First-principles data

crystal	space group	case	theory	remark	result	experiment
wurtzite ZnO	P63mc	-	MACE-MPA-0+D3(BJ) (machine-learned potential)	-	cell volume per atom 12 Å³/atom	volume 11.90 Å³/atom (298 K, diffraction)
Mg<sub>2</sub>AsI	R3m	under uniaxial strain of -3% in the [11-20] direction	MACE-MPA-0 (machine-learned potential)	-	lowest q = 0 optical phonon frequency ν<sub>opt</sub> (minus sign if imaginary) 45.51 1/cm	-
PbSb2Se2Te2	-	sheet	r²SCAN	doubtful	ionization energy 5.7 eV	-
HgBa<sub>2</sub>Ca<sub>2</sub>Mn<sub>3</sub>O<sub>8</sub>	P4/mmm	-	SevenNet-0 (machine-learned potential)	without LO-TO splitting	highest-frequency Γ mode without LO–TO splitting 477 1/cm	-
SrSnO3	P4/mbm	-2.25% biaxial strain in the (001) plane, other dimensions held	MACE-MPA-0+D3(BJ) (machine-learned potential)	-	strain energy E<sub>s</sub> 15.21 meV/atom; direction-averaged in-plane stress σ<sub>ip</sub> (positive for tension) -8.603 GPa	-
shandite Ni<sub>3</sub>Pb<sub>2</sub>S<sub>2</sub>	-	+3% (0001) biaxial strain	PBE	-	cell volume per atom 19 Å³/atom	unstrained Ni3Pb2S2 (R-3m): volume 17.51 Å³/atom (diffraction)
CoNiSi<sub>4</sub>	R-3m	(10-10)-plane biaxial strain: +1%, cell clamped out of plane	SevenNet-l3i5 (machine-learned potential)	-	strain energy E<sub>s</sub> 2.975 meV/atom; direction-averaged in-plane stress σ<sub>ip</sub> (positive for tension) 3.572 GPa	-
GeSi<sub>5</sub>	I-4m2	(001)-plane biaxial strain: -2.25%, cell clamped out of plane	PBE	-	⟨d<sub>NN</sub>⟩ 2.347 Å; smallest first-neighbour distance of silicon 2.339 Å; d<sub>max</sub> from Si to its first coordination shell 2.380 Å	-
ferruccite (NaBF4)	Cmcm	-	HSE06@PBE	-	computed smallest direct gap 10.58 eV	-
MgAu<sub>2</sub>SiS<sub>4</sub>	-	atomically thin sheet	PBEsol	-	CBM depth below vacuum 3.5 eV	-
ordered Si<sub>0.25</sub>Ge<sub>0.75</sub>O<sub>2</sub>	C2	under uniaxial strain of -2% in the [010] direction	PBE	-	computed band gap 3.9 eV	-
indigane	R-3c	lattice parameters set to IrH<sub>3</sub> values	PBE	-	⟨d<sub>NN</sub>⟩ 1.792 Å; ⟨d⟩ from the In site to its 6 NNs 1.869 Å	-
TaNbO<sub>5</sub>	Pmm2	-1% (100) biaxial strain	SevenNet-0 (machine-learned potential)	-	cell volume per atom 14 Å³/atom	-
ordered Si<sub>0.5</sub>Ge<sub>0.5</sub>	P-6m2	-1.5% (10-10) biaxial strain	PET-OMat-S (machine-learned potential)	-	strain energy E<sub>s</sub> 5.287 meV/atom; direction-averaged in-plane stress σ<sub>ip</sub> (positive for tension) -2.600 GPa	-
HfN	F-43m	-	optB88-vdW	-	cell volume per atom 15 Å³/atom	HfN (Fm-3m): volume 11.53 Å³/atom (diffraction)
KTlF4	I4/mcm	-	SevenNet-0 (machine-learned potential)	without LO-TO splitting	highest-frequency Γ mode without LO–TO splitting 409 1/cm	-
NbWMo	P3m1	-	PBE	doubtful: the average over energy may be far from the value at the Fermi level itself, and can even change the other way	electronic density of states near the Fermi level (within about 0.2 eV) 0.491 states/eV per atom	-
Hf<sub>3</sub>NbTi<sub>2</sub>C<sub>6</sub>	C2/m	-	PET-MAD-S 1.6 (machine-learned potential)	-	E<sub>f</sub> -1.0 eV per atom	-
tetrataenite (NiFe)	-	+1.2% (001) biaxial strain	PBEsol	-	net spin moment 1.6 μ_B/atom	unstrained NiFe (alloy, Fm-3m): saturation moment per atom 1.64 μB (magnetic induction)
delta-tungsten mononitride	P-6m2	uniaxial ε_[1-100] = +1.6%, ε<sub>⊥</sub> = 0	AM05	-	electronic density of states near the Fermi level (within about 0.2 eV) 0.523 states/eV per atom; average v<sub>F</sub> 6.933 10⁵ m/s	-
ScGe2SbSe5	P3m1	-3% uniaxial strain along [1-100]	rev-vdW-DF2	-	mean lateral strain ε<sub>lat</sub> 0.822 %	-
K<sub>2</sub>V<sub>8</sub>O<sub>17</sub>	C2/m	-	PBE+U	-	E<sub>f</sub> -2.5 eV per atom	-
Sc2Sn2O7	Fd-3m	-	MACE-MPA-0 (machine-learned potential)	-	lowest q = 0 optical phonon frequency ν<sub>opt</sub> (minus sign if imaginary) 32.03 1/cm	-
GeRuSi	F-43m	-	WC	-	electronic density of states near the Fermi level (within about 0.2 eV) 0.764 states/eV per atom; average v<sub>F</sub> 4.785 10⁵ m/s	-